r2SCAN predicts that L12 VCo₃ has a calculated band gap of 0.00 eV.

r2SCAN predicts that MnNbO₄ [No. 14] has a volume of 11.2 Å³/atom.

Experiment gives CaTe (Fm-3m) a volume of 31.93 Å³/atom (diffraction). PBE predicts that calcium telluride [No. 194] (ISPIN = 1) has a volume of 33.3 Å³/atom.

r2SCAN+rVV10 gives MnSn2Te3 [P4/nmm] a maximum local magnetic moment of 4.22 μ_B, a saturation magnetization of 0.00 T and a lowest energy among non-FM spin configurations, referenced to FM of -305 meV per magnetic atom.

r2SCAN+U+rVV10 predicts that AlCrF5 [Immm] has a ΔHf of -3.34 eV atom⁻¹.

HSE06 gives Ca₂MnTeO₆ [No. 14] a volume of 12.2 Å³/atom.

r2SCAN+rVV10 gives CsAlGe₃O₈ [No. 84] a modulus of rigidity (G) of 97 GPa and a tensile modulus of 246 GPa.

r2SCAN predicts that CaPtF6 [R-3] has a calculated direct band gap of 3.25 eV.